DFT results

With HSE06, we obtain for Ba$_3$Zn$_2$Pb$_4$ (#12) an atomic volume of 34.9 Å³ per atom.
With Stillinger-Weber (force field), we obtain for ordered Hg$_{0.8}$Zn$_{0.2}$S (#119) an atomic volume of 24.0 Å³ per atom.
With MACE-MPA-0 (machine-learned potential), we obtain for Y2IrNi (Fm-3m) an atomic volume of 20.1 Å³ per atom.
With PBEsol, we obtain for TiMo$_2$ (#139) an atomic volume of 15.3 Å³ per atom.
Calculations on Ca$_3$NiIn$_3$Ge$_2$ (#189) with r2SCAN yield an atomic volume of 22.3 Å³ per atom.
With r2SCAN, we obtain for Ta$_5$Rh$_4$Pt (#123) an atomic volume of 15.7 Å³ per atom.
Calculations on In$_2$PbF$_4$ (#139) with r2SCAN+rVV10 yield an atomic volume of 18.4 Å³ per atom.
With PET-OMat-S (machine-learned potential), we obtain for HfNi$_2$Te$_3$ (#12) an atomic volume of 23.3 Å³ per atom.
Calculations on Y2Ge3 (Immm) with PBEsol yield an atomic volume of 21.1 Å³ per atom.
With r2SCAN, we obtain for Ga$_4$Bi$_3$Sb (#215) an atomic volume of 31.2 Å³ per atom.
With MACE-MPA-0 (machine-learned potential), we obtain for Fe$_2$Ir$_2$Rh$_2$Pt$_3$ (#8) (remark: not the ground state) an atomic volume of 14.3 Å³ per atom.
Calculations on Bi2Se3 (P21/m) with r2SCAN yield an atomic volume of 31.9 Å³ per atom. As measured, Bi2Se3 (R-3m) has a volume of 28.38 Å³/atom (diffraction).
Calculations on NiHfAs$_2$ (#129) with r2SCAN yield an atomic volume of 15.9 Å³ per atom.
With r2SCAN, we obtain for La$_8$Ir$_3$ (#148) an atomic volume of 33.2 Å³ per atom.
With PBEsol, we obtain for CdHg2Te3 (Cc) an atomic volume of 34.4 Å³ per atom.
With r2SCAN+SOC, we obtain for TaW$_2$Mo$_2$ (#166) an atomic volume of 16.2 Å³ per atom.